formula  symmetry  case  theory  result  experiment
rock-salt tin(II) selenide  Fm-3m, no. 225  -  r2SCAN with spin-orbit coupling  E_inv (r2SCAN, negative for inverted bands) -0.59 eV  -
monoclinic tantalum(IV) telluride  C2/m, no. 12  -  r2SCAN+rVV10  α_sol (flat surface) 56 %; Q_LSP (−ε′/ε″) at 633 nm 0.00; R(633 nm) 42 %; luminous transmittance in daylight (10 nm film) 38 %; 633 nm reflectivity contrast between light polarizations 18 points  -
Ba2Nb3O7  P4/mmm, no. 123  -  r²SCAN  formation enthalpy -2.98 eV/atom  -
Bi2Te  P-3m1  wavelength: 250, thickness: 10  r²SCAN  R(250 nm) 58 %; Q_LSP (−ε′/ε″) at 250 nm 1.30; CIE L* 91; colour coordinate a* -1; CIELAB yellow-blue coordinate b* 1; chroma 1  -
ScTeCl  Pmmn  -  r²SCAN  optical permittivity ε_opt 6.88  -
NaCaP  P4/nmm, no. 129  -  r2SCAN+rVV10  ρ_calc 2.30 g/cm3; signed distance to the hull of all other phases (positive above) 25 meV per atom; cohesive energy per atom 3.26 eV/atom  -
monoclinic copper germanium sulphide  -  -  an optimally tuned hybrid with spin-orbit coupling  calculated band gap 1.39 eV  band gap = 1.59 eV (exciton photoluminescence)
PbSb2O6-type CaSb2O6  P-31m  -  r2SCAN+rVV10  electron density-of-states effective mass 0.41 m_e; electron effective mass in the lightest direction 0.37 m_e; m*e along the heaviest axis 0.54 m_e; splitting between the lowest and next conduction bands at the conduction band minimum 3.05 eV; hole density-of-states effective mass 7.42 m_e; lowest hole effective mass in any crystal direction 2.32 m_e  -